## Pb2HfTiO6 (P4mm)
GW (G0W0@PBE) results
theoretical smallest direct gap: 3.538 eV

## Ni2SeS (P-6m2), +5.4% shear strain between [1-100] and [0001]
rSCAN results
mean Fermi velocity: 3.649 10⁵ m/s

## rhombohedral BiInGa2O6 (R3, no. 146), sheared by +3.6% between the [1-100] and [0001] axes
DFT-PBE results
electron effective mass: 0.63 m_e

## hexagonal ordered W0.75Mo0.25S2 (P-6m2, no. 187), (0001) plane strained biaxially by -4.5%, remaining dimensions unchanged
DFT (LDA) results
energy relative to the unstrained cell: 77.01 meV/atom
mean in-plane stress, positive in tension: -17.88 GPa

## hexagonal MoN (P-62m, no. 189)
MACE-MPA-0 (machine-learned potential) results
formation energy: -0.26 eV/atom
experiment: MoN (phase not stated): formation enthalpy = -17 kcal/mol, or -0.369 eV/atom

## tetragonal CdTeMoO6 (P-42_1m, no. 113), ε_biax = +2% in the (001) plane
r2SCAN+rVV10 results
energy relative to the unstrained cell: 6.304 meV/atom
mean in-plane stress, positive in tension: 3.544 GPa

## B3 ZnO
GW (G0W0@PBE) results
theoretical band gap: 1.68 eV
experiment: band gap = 3.27 eV (zinc blende)

## RuWCN (P63mc)
WC results
remark: doubtful: it includes the strain energy of another functional's geometry
formation energy: 0.19 eV/atom

## tetragonal Zr2Ge2PI (P4mm, no. 99)
PET-MAD-S 1.6 (machine-learned potential) results
volume: 21.6 Å³/atom

## cubic Ca3Pb (Pm-3m, no. 221), +1.6% strain along the [001] axis, no transverse cell relaxation
DFT-r2SCAN results
remark: doubtful: differences from other cells or methods may come from unequal k-meshes, smearings or other settings
density of states within about 0.2 eV of the Fermi level: 0.149 states/eV per atom
energy relative to the unstrained cell: 3.500 meV/atom
uniaxial stress, positive in tension: 0.970 GPa

## VSnSe4, two-dimensional crystal, biaxial in-plane strain ε = -0.8%
DFT-PBEsol results
remark: doubtful
magnetic moment: 0.00 μB/atom

## VNbN2 (P3m1)
MACE-MPA-0 (machine-learned potential) results
remark: doubtful: it relaxed to a cell whose proportions differ from the given one's by over 8%
bulk modulus: 177 GPa

## wurtzite CdO (P6_3mc, no. 186)
DFT-PBEsol results
volume: 16.0 Å³/atom
experiment: CdO (Fm-3m): volume = 12.95 Å³/atom (diffraction)

## tetragonal Pt2GeSi2 (I4/mmm, no. 139)
DFT-PBEsol results
volume: 16.2 Å³/atom

## orthorhombic Mn3FePd3Ni (Imm2, no. 44), +3% strain along the [100] axis, no transverse cell relaxation
DFT-PBE results
remark: not the ground state
theoretical band gap: 0.00 eV

## Cs3Bi2Br9 perovskite, uniaxial [1-100] strain of +4.5%
DFT-PBEsol results
volume: 38.8 Å³/atom
experiment: unstrained Cs3Bi2Br9 (P-3m1): volume = 38.79 Å³/atom (diffraction)

## orthorhombic BPO4 (I222, no. 23), uniaxial [100] strain of +1.5%
PBE+D3(BJ) results
remark: doubtful
hole mass (harmonic mean over directions): 3.550 m_e

## monoclinic Cs2NaCuO2 (C2/m, no. 12)
DFT-PBEsol results
formation energy: -1.03 eV/atom

## Fe2PtCo (Pmmm)
RPBE results
remark: doubtful: it relaxed to a cell whose proportions differ from the given one's by over 8%
magnetic moment: 2.01 μB/atom

## orthorhombic Ba4Co2O7 (Cmce, no. 64)
PBE+U results
volume: 16.7 Å³/atom

## monoclinic ScTaPb2Ge2 (C2, no. 5), ε_biax = +1.5% in the (100) plane
DFT (LDA) results
density of states within about 0.2 eV of the Fermi level: 0.464 states/eV per atom

## hexagonal ordered Na0.5Li0.5S (P6_3/mmc, no. 194), uniaxial [1-100] strain of +0.8%
PBE0@PBE results
theoretical smallest direct gap: 2.707 eV

## CaF2 (Fm-3m), -1% uniaxial strain along [001]
PBE+D3(BJ) results
theoretical band gap: 7.24 eV
experiment: unstrained CaF2 (Fm-3m): band gap = 12.0 eV (approximate value)

## monoclinic PdNiSi2 (P2_1, no. 4), ε_biax = -0.5% in the (010) plane
DFT-PBE results
density of states within about 0.2 eV of the Fermi level: 0.310 states/eV per atom
energy relative to the unstrained cell: 0.109 meV/atom
mean in-plane stress, positive in tension: -0.440 GPa

## rhombohedral ordered Si0.5Ge2.5N4 (R-3m, no. 166), sheared by +6.75% between the [11-20] and [1-100] axes
DFT-PBEsol results
energy relative to the unstrained cell: 27.44 meV/atom
shear stress: 13.30 GPa

## cubic Ru3HgC (Pm-3m, no. 221)
DFT-PBEsol results
remark: doubtful
magnetic moment: 0.00 μB/atom

## monoclinic HfPtS4 (P2/m, no. 10), ε_biax = +3% in the (100) plane
DFT (LDA) results
theoretical smallest direct gap: 0.793 eV

## monoclinic H2CdO2 (Cm, no. 8), uniaxial [100] strain of -2%
DFT-PBEsol results
volume: 9.8 Å³/atom
experiment: unstrained H2CdO2 (Cm): volume = 9.85 Å³/atom (diffraction)

## cubic SrTiO3 (Pm-3m, no. 221), uniaxial [110] strain of -2.4%
DFT-PBEsol results
remark: doubtful
hole mass (harmonic mean over directions): 1.127 m_e

## monoclinic MgHg3S3Se (Pm, no. 6), ε_biax = -1% in the (001) plane
DFT-PBE results
lattice constant a: 6.862 Å
lattice constant b: 4.205 Å
lattice constant c: 7.387 Å
density: 6.242 g/cm³
mean distance to the nearest neighbour: 2.549 Å
shortest distance from Hg to its first shell of neighbours: 2.574 Å

## rhombohedral Ge9Si5 (R3m, no. 160)
GFN1-xTB (tight binding) results
volume: 23.5 Å³/atom

## tetragonal Hf2Zr2NbN5 (I4/mmm, no. 139), (110) plane strained biaxially by +2%, remaining dimensions unchanged
DFT-PBE results
mean distance to the nearest neighbour: 2.253 Å
shortest distance from N to its first shell of neighbours: 2.222 Å
longest distance from N to its first shell of neighbours: 2.394 Å